Simulation summary

Crystal; Space group; Case; Method; Average volume per atom [Å³ per atom]; measured
monoclinic Ni2Co2GeSi3; Pm; under biaxial strain of -0.5% in the (001) plane; optB86b-vdW; 12.1; -
trigonal ordered Ge0.875Sn0.125; P3m1; under biaxial strain of +3% in the (0001) plane; DFT (PBE); 26.7; -
trigonal ordered Sn0.5Ge0.5; P3m1; -; SevenNet-0 (machine-learned potential); 30.1; -
monoclinic Sb2RuFeO6; C2/m; -; DFT (PBE); 12.8; -
rhombohedral sodium lithium tantalum oxide (NaLiTa2O6); R3; uniaxially strained by +3% along [1-100]; DFT (PBEsol); 11.5; -
tetragonal Ta2SiN; P4/mmm; -; DFT (PBE); 14.0; -
PbHfO2S; P4/mmm; at 6 GPa; DFT (PBE); 16.8; -
rhombohedral CaB3C3; R3m; -; DFT (PBEsol); 9.9; -
2H delafossite GaCuO2; -; under biaxial strain of -1.5% in the (0001) plane; PET-OMAD-S (machine-learned potential); 10.7; unstrained GaCuO2 (R-3m): volume 11.32 Å³/atom (diffraction)
orthorhombic scandium lead sulfide (Sc2PbS4); Pnma; uniaxially strained by +2% along [001]; DFT (PBE); 22.0; unstrained Sc2PbS4 (Pnma): volume 21.40 Å³/atom (diffraction)
HfPtS4; P2/m; -; PBE+D3(BJ); 19.8; -
indium nitride (InN); -; -; DFT (PBE); 16.5; volume 15.39 Å³/atom (diffraction)
Co2NiAg; I4/mmm; -; DFT (PBEsol); 12.0; -
orthorhombic ordered SnS1.5Se0.5; Pmc21; uniaxially strained by -1% along [010]; SevenNet-0+D3(BJ) (machine-learned potential); 23.1; -
SnGe7Si4; Cm; -; MACE-MPA-0 (machine-learned potential); 23.3; -
monoclinic Ge2Si; C2/m; at 4 gigapascals; PET-OMat-S (machine-learned potential); 21.4; -